First-principles data

* Cs₃Mg₂F₇ in I4/mmm: DFT-r2SCAN average volume per atom 17 A^3/atom
* TaNb₄B₆ in Amm2: DFT-r2SCAN average volume per atom 11 A^3/atom
* In₃BiTe in P3m1: r2SCAN+rVV10 average volume per atom 35 A^3/atom
* CsCu₃O₂ in P3̄m1: DFT-r2SCAN average volume per atom 21 A^3/atom [experimental value: volume 21.65 Å³/atom (diffraction)]
* Ca3MgSi2O8 in P21/c: DFT-r2SCAN average volume per atom 12 A^3/atom [experimental value: volume 11.68 Å³/atom (diffraction)]
* Th₃RuTe₂ in C2/m: DFT-r2SCAN average volume per atom 31 A^3/atom
* ZrAl in Fm3̄m: DFT-r2SCAN average volume per atom 22 A^3/atom
* K2ZnSb(SH)S3 in P-1: DFT-r2SCAN average volume per atom 25 A^3/atom
* SnO₂ in Pbcn: DFT-HSE06 average volume per atom 12 A^3/atom [experimental value: SnO2 (P42/mnm): volume 11.92 Å³/atom (diffraction)]
* Sc₂NbN₃ in I4/mmm: DFT-r2SCAN average volume per atom 11 A^3/atom
* Ba₂SrWO₆ in C2/m: DFT-r2SCAN average volume per atom 16 A^3/atom
* Fe₂Te₄O₁₁ in P2₁/c: r2SCAN+U average volume per atom 14 A^3/atom [experimental value: volume 14.27 Å³/atom (diffraction)]